Simulation summary

HSE06 hybrid DFT run on K2Mg2SbBi (P4mm) finished: calculated band gap = 1.44 eV
r2SCAN meta-GGA run on CrCu5 (Cmmm) (remark: not the ground state) finished: lattice constant a = 3.679 Å, lattice constant b = 10.83 Å, lattice constant c = 3.647 Å, density = 8.448 g/cm³, mean distance to the nearest neighbour = 2.541 Å
WC run on ordered NiGa0.5Al0.5 (P4/mmm) finished: density of states within about 0.2 eV of the Fermi level = 0.426 states/eV per atom, mean Fermi velocity = 6.999 10⁵ m/s, energy relative to the Fm-3m structure = -2.35 meV/atom
DFT (PBEsol) run on FrKI2 (R-3m), +3% biaxial strain in the (0001) plane, other dimensions held finished: static dielectric constant = 6.6
r2SCAN meta-GGA run on VMoPtNi (Pmmm) finished: lattice constant a = 3.597 Å, lattice constant b = 3.777 Å, lattice constant c = 3.956 Å, density = 12.38 g/cm³, mean distance to the nearest neighbour = 2.608 Å
HSE06 hybrid DFT run on Cu2NiPt (P4/mmm), on the lattice of Cu2NiCo finished: magnetic moment = 0.25 μB/atom
MACE-MPA-0 (machine-learned potential) run on BaBO3 (P1) finished: volume = 16.6 Å³/atom
r2SCAN meta-GGA run on Ba2H3Br (P-3m1), +3% shear strain between [11-20] and [1-100] finished: static dielectric constant = 10.6
DFT (PBEsol) run on 9R-ZnS (R3m) (remark: without LO-TO splitting) finished: highest zone-center phonon = 337 cm-1 [experimental value: ZnS (F-43m): highest zone-centre phonon 277 cm⁻¹ (Raman scattering at room temperature)]
r2SCAN+D4 run on ordered InAs0.4Sb0.6 (R3m), +0.75% biaxial strain in the (11-20) plane finished: volume = 32.4 Å³/atom
PET-OMat-S (machine-learned potential) run on FeMo5Ge2 (P-4m2) finished: volume = 14.6 Å³/atom
DFT (PBEsol) run on ordered W0.5Mo0.5GeSi (Cm) finished: bulk modulus = 204 GPa
GW (G0W0@r2SCAN) run on Pb2Hg3Te5 (I-4m2), on the lattice of Cd2Hg3Te5 finished: calculated smallest direct gap = 1.142 eV
HISS+SOC run on Sr2AlO3H (I4mm), -3% biaxial strain in the (110) plane finished: calculated band gap = 6.08 eV
DD-RSH-CAM run on MgAgBr3 (R-3) finished: calculated smallest direct gap = 5.405 eV
GFN1-xTB (tight binding) run on ScB3N4 (P-4m2) finished: calculated smallest direct gap = 0.339 eV
SevenNet-0 (machine-learned potential) run on NbW (Amm2) finished: volume = 17.1 Å³/atom
MACE-MPA-0 (machine-learned potential) run on Y2Si3 (Imm2) (remark: without LO-TO splitting) finished: highest zone-center phonon = 439 cm-1
HSE06 hybrid DFT run on ordered Mg0.5Hg0.5O (R-3m), +1% uniaxial strain along [1-100] finished: lattice constant a = 3.239 Å, lattice constant c = 18.05 Å, density = 7.855 g/cm³, mean distance to the nearest neighbour = 2.017 Å, shortest distance from Mg to its first shell of neighbours = 2.123 Å, longest distance from Mg to its first shell of neighbours = 2.138 Å
PET-OMat-S (machine-learned potential) run on PbGeSi6 (Amm2) finished: bulk modulus = 69 GPa
DFT-LDA run on Ba3PtAu2As3 (R32) (remark: doubtful: it includes the strain energy of another functional's geometry) finished: formation energy = -0.97 eV/atom
r2SCAN meta-GGA run on InAlN2 (Pmc21), -1.6% biaxial strain in the (010) plane finished: lattice constant a = 3.241 Å, lattice constant b = 5.843 Å, lattice constant c = 5.288 Å, density = 5.630 g/cm³, mean distance to the nearest neighbour = 1.944 Å, shortest distance from In to its first shell of neighbours = 2.122 Å
DFT (PBEsol) run on BaSn2 (P63/mmc) finished: formation energy = -0.61 eV/atom
r2SCAN+rVV10 run on NiPtAl2 (P4/mmm), +0.8% uniaxial strain along [001] finished: volume = 13.1 Å³/atom